rhombohedral CdK2Cs2P2 (R-3m) by DFT-HSE06 => cell length a 5.858 angstrom, cell parameter along the c axis 29.29 angstrom, density 2.967 g cm⁻³, mean nearest-neighbor separation 3.057 angstrom, min. internuclear distance 2.399 angstrom
tetragonal GaPdZr2 (P4/mmm) by r²SCAN+SOC => density of states within about 0.4 eV of the Fermi energy 0.734 states/eV per atom
tetragonal CuNiZr4 (P4/mcc), neutral missing zirconium atom (VZr), supercell of 24 atoms by DFT-PBEsol => density of states within about 0.4 eV of the Fermi energy 1.102 states/eV per atom
WMo14Al (P4/mmm), neutral O interstitial, 32-atom cell by DFT-HSE06 => density of states within about 0.4 eV of the Fermi energy 0.423 states/eV per atom
rhombohedral TaSr3LiO6 (R-3c), neutral missing tantalum atom (VTa), supercell of 44 atoms by DFT-r2SCAN => calculated maximum bandgap in the neighbourhood of the Fermi energy 3.974 eV, calculated HOMO-LUMO gap 0.000 eV
TaNb2Mo9 (Immm) by PET-OMAD-S (machine-learned potential) => speed of sound (shear waves, polycrystal) 2.769 km/s, θ_D from the mean sound velocity 369.1 K
trigonal InAgAu2Sb (P3m1) by MACE-MPA-0 (machine-learned potential) (remark: doubtful: it relaxed to a cell whose proportions differ from the given one's by over 8%) => min. optical phonon freq. at Γ (imag. as negative) 42.07 1/cm
AlB2-type TiB2, aluminum-on-titanium substitution (AlTi), 1-in-8 replacement by DFT-r2SCAN => substitution energy E_sub 3.57 eV
orthorhombic Bi2O2S (Pnnm), (001) slab, thickness t = 5.7 Å by HISS => EA 4.46 eV
tetragonal GaAgCa2Se4 (I-42m) by DFT-HSE06 => directional harmonic mean hole mass ⟨1/m_h*⟩⁻¹ 2.095 m_e, modulus of rigidity (Hill average) 7.10 GPa, Young's modulus (Voigt–Reuss–Hill average) 20.12 GPa, elastic tensor component C11 46.25 GPa, elastic tensor component C12 36.78 GPa, elastic tensor component C13 36.64 GPa
Mn4AlC2As (P-6m2), (11-20) surface, 7.3 Å film by DFT (LDA) => magnetic moment per atom 0.98 Bohr magnetons per atom
monoclinic NbCaSi2O7 (C2), neutral oxygen self-interstitial (O_{i}), supercell size: 33 atoms, reference: pure elements by DFT-r2SCAN => ΔE_f -3.38 eV
hexagonal MoW2TaN4 (P-6m2), (11-20) slab, thickness t = 4.3 Å by DFT-HSE06 => work function 4.06 eV
orthorhombic Zn3ZrSc (Cmcm) by DFT-PBEsol => density of states within about 0.2 eV of the Fermi energy 0.868 states/eV per atom, modulus of rigidity (Hill average) 49.06 GPa, Young's modulus (Voigt–Reuss–Hill average) 126.1 GPa, Poisson's ratio ν_H in the Hill approximation 0.285, longitudinal wave velocity of the polycrystalline aggregate 5.066 km/s, speed of sound (shear waves, polycrystal) 2.776 km/s
Ir2Pd2CoNi3Si4 (Fmm2) by PBEsol+SOC (remark: doubtful: it includes the strain energy of another functional's geometry) => formation energy referenced to the P4mm phases of IrPdNi2Si2 and IrPdCo2Si2 -3.961 meV/atom
monoclinic SnIn2Au6 (C2/m), (100) slab, thickness t = 8.7 Å by HISS (remark: doubtful) => density of states within about 0.2 eV of the Fermi energy 0.252 states/eV per atom
monoclinic ZrSrSbAsO8 (Cm) by SevenNet-l3i5+D3(BJ) (machine-learned potential) => highest Gamma-point phonon wavenumber of the calculated cell 865.5 1/cm
tetragonal GaNi2Si (P4/mmm), (110) slab, thickness t = 5.9 Å by DFT-HSE06 (remark: doubtful: it includes the strain energy of another functional's geometry) => surface energy per unit area 1.16 J m⁻²
hexagonal Al3RuTi2 (P6_3/mmc) by optPBE-vdW => density of states within about 0.4 eV of the Fermi energy 0.948 states/eV per atom
tetragonal ScLa4 (I4/mmm), (101) slab, thickness t = 7.2 Å by DFT-r2SCAN => surface energy per unit area 0.92 J m⁻²
orthorhombic CuYBaTe3 (Cmcm), antimony-on-tellurium substitution (SbTe) (6-fold site), 1-in-18 replacement by PET-OMAD-S+D3(BJ) (machine-learned potential) => substitution energy E_sub 1.49 eV
rhombohedral Al3GaInP5 (R3m), (11-20) slab, thickness t = 5.9 Å by DFT (LDA) => ionization energy 5.51 eV
tetragonal Mo2Nb (I4/mmm) by DFT-PBEsol => formation enthalpy -0.11 eV per atom
trigonal PtTaSSe3 (P3m1), neutral hydrogen interstitial (H_{i}), supercell of 24 atoms by OFR2 => density of states within about 0.4 eV of the Fermi energy 0.335 states/eV per atom
CaMg5La2 (I4/mmm), (100) surface, 7.4 Å film by DFT-HSE06 => work function 3.14 eV
tetragonal AgZr4Hf (P4/mmm), (110) slab, thickness t = 4.4 Å by DFT-r2SCAN => mean nearest-neighbor separation 2.899 angstrom, film thickness (nucleus to nucleus) 2.112 angstrom, min. internuclear distance 2.849 angstrom
tetragonal NiPt2Mg (I4/mmm) by r²SCAN+rVV10 => magnetic moment per atom 0.34 Bohr magnetons per atom
orthorhombic Ru6TaHf5 (Immm) by PET-MAD-S 1.6 (machine-learned potential) (remark: without LO-TO splitting) => highest-frequency Γ mode without LO–TO splitting 207 1/cm
YLu2TaO7 (Cmcm), neutral Y vacancy, 44-atom cell by DFT-r2SCAN => net spin magnetisation per cell 3 μB, maximum atom-resolved spin moment 0.644 μB
CaTaNbRu3 (I4/mmm) by DFT-r2SCAN => volume per atom 17.2 Å3/atom
cubic Mg3Ba (Fm-3m) by DFT-r2SCAN => volume per atom 30.5 Å3/atom
cubic MoNiSr2O6 (Fm-3m) by DFT-PBEsol => formation enthalpy -2.32 eV per atom; vs experiment: MoNiSr2O6 (I4/m): formation enthalpy = -2418 kJ/mol, or -2.506 eV/atom (powder, 298.15 K, drop solution calorimetry)